Within r²SCAN+SOC, the sodium lithium vanadium fluoride NaLiVF$_{6}$ in P312 is found to have a theoretical band-gap energy of 0.0 eV.
Within HSE06, the Ag-Au-Cu-In compound AgAu$_{2}$CuIn$_{2}$ in P3m1 is found to have a theoretical band-gap energy of 0.0 eV.
Within PBEsol, the titanium aluminum telluride Ti$_{3}$AlTe$_{6}$ in R$\bar{3}$ is found to have a theoretical band-gap energy of 0.0 eV.
the potassium gallium arsenide K$_{2}$Ga$_{2}$As$_{3}$ in P2$_{1}$/c (+1.5% uniaxial strain along [100]) was studied in HSE06, where its theoretical band-gap energy equals 1.8 eV.
WOF$_{4}$ in C2/c (on the lattice of ReOF4) was studied in HSE06, where its theoretical band-gap energy equals 6.2 eV.
CoPd7 in Fm-3m was studied in HSE12, where its theoretical band-gap energy equals 0.0 eV.
Within PBEsol+DMFT, Mn$_{6}$Si$_{3}$Ge in R3m (at 6 GPa) is found to have a theoretical band-gap energy of 0.0 eV.
Fe4Ti3Si in Im-3m (at 10 GPa) was studied in HSE06, where its theoretical band-gap energy equals 0.0 eV.
the Mg-Zr-Au compound Mg$_{2}$ZrAu in I4/mmm was studied in HSE06, where its theoretical band-gap energy equals 0.0 eV.
Within r2SCAN, K2ScInO4 in P-6m2 (+1% biaxial strain in the (0001) plane) is found to have a theoretical band-gap energy of 3.0 eV.
Mg2AgAuO4 in Cmmm was studied in HSE06, where its theoretical band-gap energy equals 0.0 eV.
Within HSE06+D3(BJ), CH$_{7}$P$_{7}$O$_{4}$ in Pc is found to have a theoretical band-gap energy of 1.9 eV.
the Sc-Pd-Ag compound Sc$_{2}$Pd$_{3}$Ag in P4mm (+2% biaxial strain in the (001) plane) was studied in r²SCAN+rVV10, where its theoretical band-gap energy equals 0.0 eV.
the Co-Pd compound CoPd$_{2}$ in Cmcm was studied in HSE03, where its theoretical band-gap energy equals 0.0 eV.
In$_{3}$Al$_{3}$P$_{2}$As$_{3}$Sb in Pmm2 was studied in HSE06, where its theoretical band-gap energy equals 1.3 eV.
Within LDA, the lead tin sulfide PbSnS$_{2}$ in Amm2 is found to have a theoretical band-gap energy of 0.4 eV. Experimentally, PbSnS2 (Pnma) has an optical gap of 1.05 eV.
the zirconium nickel silicide ZrNi$_{3}$Si$_{2}$ in C2/m was studied in HISS, where its theoretical band-gap energy equals 0.0 eV.
Within GW (G₀W₀@HSE06), Cs₂KYBr₆ (cesium potassium yttrium bromide) in No. 225 (+2.4% biaxial strain in the (001) plane) is found to have a theoretical band-gap energy of 6.9 eV.
Within PBEsol0, Zn$_{5}$CdSe$_{4}$Te$_{2}$ in P31m (+1.6% biaxial strain in the (0001) plane) is found to have a theoretical band-gap energy of 2.3 eV.
the strontium gallium niobium oxide Sr$_{2}$GaNbO$_{6}$ in I4/m was studied in r2SCAN, where its theoretical band-gap energy equals 3.9 eV. Measurements on it find a band gap of 3.8 eV (powder, diffuse reflectance).
Within LDA, the Ti-Ni-Zn-Al compound Ti$_{2}$Ni$_{4}$ZnAl in P$\bar{3}$m1 is found to have a theoretical band-gap energy of 0.0 eV.
Within r²SCANh, AlGa$_{3}$BAs$_{5}$ in R3m is found to have a theoretical band-gap energy of 0.8 eV.
Within HSE12s, the sodium mercury gallium sulfide NaHg$_{2}$GaS$_{4}$ in Ama2 is found to have a theoretical band-gap energy of 1.6 eV.
Within HISS, the Mn-Al compound MnAl$_{6}$ in Cmcm (+3.6% shear strain between [001] and [100]) is found to have a theoretical band-gap energy of 0.0 eV. As measured, unstrained MnAl6 (Cmcm) has a band gap of 0 eV (metallic, no gap).
the thallium gallium chloride TlGaCl$_{6}$ in C2 was studied in DD-r²SCANH, where its theoretical band-gap energy equals 4.8 eV.
Within HSE06, ZnCdSeTe in P3m1 is found to have a theoretical band-gap energy of 1.7 eV.
Within PBEsol, the Pt-Au compound Pt$_{5}$Au$_{3}$ in R$\bar{3}$m is found to have a theoretical band-gap energy of 0.0 eV.
W5Se6Te4 in P-3m1 (on the lattice of Pt5Se6Te4) was studied in HISS, where its theoretical band-gap energy equals 0.0 eV.
Within PBEsol, the Y-Sc-Ni-Zn compound Y$_{5}$ScNi$_{2}$Zn$_{4}$ in C2/m (+2% biaxial strain in the (001) plane) is found to have a theoretical band-gap energy of 0.0 eV.
Within TPSSh, Zr2Sn2S5Se3 in P3m1 (at 8 GPa) is found to have a theoretical band-gap energy of 0.6 eV.
the In-Ta-Ni compound InTaNi$_{2}$ in P4/mmm was studied in r2SCAN, where its theoretical band-gap energy equals 0.0 eV.
Within HSE06, In$_{2}$MgSeSTe$_{2}$ in Pc is found to have a theoretical band-gap energy of 1.8 eV.